## tetragonal GaMn3, under uniaxial strain of +3% in the [100] direction
PET-OMat-S (machine-learned potential) results
average volume per atom: 13 Å³ per atom

## VTiO4 (P-42_1m)
PET-OMat-S (machine-learned potential) results
average volume per atom: 10 Å³ per atom

## SnSiO4 (Cmmm), +2.4% (010) biaxial strain
PBEsol results
average volume per atom: 10 Å³ per atom

## bcc elemental iron
PBEsol results
average volume per atom: 11 Å³ per atom
measured: volume = 11.77 Å³/atom (300 K, diffraction)

## SnHgS2 (Pm)
rVV10 results
average volume per atom: 24 Å³ per atom

## Pt3TiSi3Ge (Pm), under uniaxial strain of +1% in the [010] direction
MACE-MPA-0 (machine-learned potential) results
average volume per atom: 16 Å³ per atom

## SnTi2 (P6_3/mmc)
SevenNet-l3i5 (machine-learned potential) results
average volume per atom: 18 Å³ per atom
measured: volume = 17.81 Å³/atom (diffraction)

## HfBaSb2 (I4/mmm)
PBE results
average volume per atom: 33 Å³ per atom

## Co21Lu2B6 (Fm-3m)
PBE results
average volume per atom: 10 Å³ per atom

## ZnCd3Se4 (Pmc2_1)
r2SCAN results
average volume per atom: 27 Å³ per atom

## Al2SeS (P6_3mc)
PBE+D3(BJ) results
average volume per atom: 23 Å³ per atom

## V4Sc3HoSi4 (Pm)
PBE results
average volume per atom: 17 Å³ per atom

## TlRbAu2O4 (Amm2)
PBEsol results
average volume per atom: 20 Å³ per atom

## GeSiO4 (P321)
PBEsol results
average volume per atom: 17 Å³ per atom

## Li3Fe (Pm-3m)
PBE results
average volume per atom: 15 Å³ per atom

## Au2TiMoO6 (P4/mmm)
r2SCAN results
average volume per atom: 12 Å³ per atom

## rock-salt silver(I) chloride, +1.5% (110) biaxial strain
PBE results
average volume per atom: 22 Å³ per atom
measured: unstrained AgCl (Fm-3m): volume = 21.33 Å³/atom (diffraction)

## Hf2GeTiO8 (P-4m2)
MACE-MPA-0 (machine-learned potential) results
average volume per atom: 11 Å³ per atom

## ScTaO4 (P-4m2)
PBE results
average volume per atom: 11 Å³ per atom

## V3TiO6 (R3), -0.5% (0001) biaxial strain
MACE-MPA-0 (machine-learned potential) results
average volume per atom: 11 Å³ per atom

## Co2Hf (Fd-3m), 9 GPa
LDA results
average volume per atom: 12 Å³ per atom
measured: Co2Hf (Fd-3m) at ambient pressure: volume = 13.68 Å³/atom (diffraction)

## SrPbSn2O6 (Pmm2)
MACE-MPA-0 (machine-learned potential) results
average volume per atom: 14 Å³ per atom

## MoSn2S6 (C2/m)
rev-vdW-DF2 results
average volume per atom: 21 Å³ per atom

## SnMoTe4 (P-6m2)
LDA results
average volume per atom: 27 Å³ per atom